compound	symmetry	system	theory	remark	result	experimental value
3C-SiC	-	O–vacancy pair moving on the C sublattice, +2 charge state	CCSD(T) embedded in RPA+	r2SCAN's value in the smaller cell, where this and the later corrections are taken, differs from the larger cell's by 0.21 eV; The region's orbitals weren't clearly set apart from the rest in both structures, so the two regions may not be alike; this method missed its lab check	migration barrier in all three dimensions 5.09 eV	-
Sr7GeN6	Pbcn, orthorhombic	Li-on-Sr substitution, site 8d at 0.04 0.24 0.52	hybrid DFT (HSE06)	-	(-1/0) thermodynamic transition level above the valence band edge 0.52 eV; (-1/0) thermodynamic transition level below the conduction band edge 1.64 eV	-
YbAuIn	P-62m	(11-21) surface, ending in 2 Au over 2 Yb and, on the other side, ending in AuIn over Yb	DFT (r2SCAN)	-	average surface energy of the two slab faces 0.87 J m-2; mean tensile surface stress τ (in-plane average) 0.8 N/m	-
ordered ZnTe0.5S0.5	Cm, monoclinic	Te-on-S antisite, site 2a at 0.92 0 0.28, in the growth that favours it most	r2SCAN with HSE06 band edges	-	defect formation energy at the valence band maximum (q = 0) -0.07 eV	-
ε-Ag3Sn	Pmmn	(001) surface, ending in AgSn over 2 Ag	DFT (r2SCAN)	-	work function φ 4.3 eV	-
olivine-type Mg2GeS4	-	N-on-S substitution, site 4c at 0.41 0.25 0.28	r2SCAN with HSE06 band edges	-	(-1/0) thermodynamic transition level above the valence band edge 0.86 eV; (-1/0) thermodynamic transition level below the conduction band edge 2.63 eV	-
NdNi2Si2(101) surface	I4/mmm, tetragonal	top layer half a layer of Nd, then Ni	DFT (r2SCAN)	-	tensile surface stress τ averaged over in-plane directions 1.1 N/m	-
Na2Ni(SeO4)2·2H2O(01-2) surface	P-1, triclinic	top layer H, then H, 2 O and Na, from the bulk band edges	r2SCAN+U	-	EA 3.1 eV	-
Ba3P2Se8	P21/c	interstitial Se	hybrid DFT (HSE06)	-	(0/+2) thermodynamic transition level above the valence band edge 0.42 eV; (0/+2) thermodynamic transition level below the conduction band edge 1.62 eV; (-2/0) thermodynamic transition level above the valence band edge 1.66 eV; (-2/0) thermodynamic transition level below the conduction band edge 0.37 eV	-
MgRh3(011) surface	Imm2, orthorhombic	top layer Mg, then Rh and, on the other side, top layer Rh, then Rh and Rh	DFT (r2SCAN)	-	average surface energy of the two slab faces 2.19 J m-2; mean tensile surface stress τ (in-plane average) 3.1 N/m	-
CaAl2O4	P2_1/m, monoclinic	-	DFT (r2SCAN)	-	V/N 10 Å^3/atom	CaAl2O4 (P21/c): volume 12.73 Å³/atom (diffraction)
cotunnite-type CaH2	Pnma, orthorhombic	Ca vacancy, in the growth that favours it most	r2SCAN with HSE06 band edges	-	defect formation energy at mid-gap 3.65 eV	-